DFT results

At the vdW-DF-C09 level, Mg$_{10}$GeBi in C2, #5 shows a formation energy of -0.05 eV per atom.
At the r2SCAN level, LuTiSi2O7 in C2/c shows a largest spin moment on one atom of 0.899 μB.
At the PET-OMat-S (machine-learned potential) level, Ni$_{3}$SO$_{6}$ in R3, #146 shows an elastic constant C44 of 66.54 GPa, a Poisson's ratio (Hill average) of 0.280, a longitudinal speed of sound in a polycrystal of 7.024 km/s, a transverse speed of sound in a polycrystal of 3.882 km/s and an elastic Debye temperature of 610.6 K.
At the GFN1-xTB (tight binding) level, PdNi$_{3}$Si$_{4}$ in Pm, #6 (uniaxial strain ε = +3.6% along [001]) (remark: doubtful: it relaxed to a cell whose proportions differ from the given one's by over 8%) shows a volume of 14.5 Å³ per atom.
According to MACE-MPA-0 (machine-learned potential), ordered Hf$_{0.2}$Zr$_{0.8}$O$_{2}$ in R-3m, #166 has a shear modulus (Hill average) of 85.81 GPa, a Young's modulus (Hill average) of 229.4 GPa, an elastic constant C11 of 345.8 GPa, an elastic constant C12 of 148.5 GPa, an elastic constant C13 of 206.4 GPa and an elastic constant C33 of 290.7 GPa.
According to HSE06, K$_{2}$HgTiTe$_{4}$ in I-42m, #121 (-4.5% (001) biaxial strain, out-of-plane dimension fixed) has a theoretical smallest direct gap of 2.016 eV.
At the PBE level, MgW in Cmmm, #65 (biaxially strained by -1.5% in the (001) plane) shows a volume of 16.8 Å³ per atom. In experiments on unstrained MgW (P2/c), the volume is 32.58 Å³/atom (diffraction).
According to PET-OMat-S (machine-learned potential), In$_{2}$AlB$_{3}$N$_{6}$ in P-6, #174 (remark: doubtful: it includes the strain energy of another functional's geometry) has a formation energy of -0.43 eV per atom.